Calculated properties

Formula, Space group, Theory, Cell volume per atom [A^3/atom], measured
Mg32TeSe25S6, P-6m2, r²SCAN, 20.2, -
BaPtBi, "P-6m2, #187", r²SCAN, 31.4, -
Ca7Al4Ge6, "Cmmm, #65", GGA-PBEsol, 23.5, -
In3W2Te3Se4, "P-6, #174", r2SCAN+rVV10, 27.9, -
HoAl3, "P6_3/mmc, #194", r²SCAN, 19.2, HoAl3 (R-3m): volume = 18.98 Å³/atom (diffraction)
Bi3Ge5BPoO18, "P1, #1", r2SCANh, 14.0, -
KSr5Ca5GdZn6Bi12, "Cm, #8", r2SCAN+rVV10, 30.9, -
Co2AlSb, "P4/mmm, #123", r²SCAN, 16.9, -
TlRh3O6, P-1, r²SCAN, 13.3, -
Zn5Ga16Sn3SbAs23, "P1, #1", r²SCAN, 23.5, -
Hg2Ta2O7, C2/c, r²SCAN, 13.1, -
Ca2Pb3O8, "C2/m, #12", r²SCAN, 15.3, -
Nb2ReNi9, "C2/m, #12", r²SCAN, 11.8, -
AlGeAsO6, P321, r2SCAN+rVV10, 8.8, -
LiCu5P2S8, "Pm, #6", r²SCAN, 17.5, -
MgRe2Al, P4mm, GGA-PBEsol, 15.1, -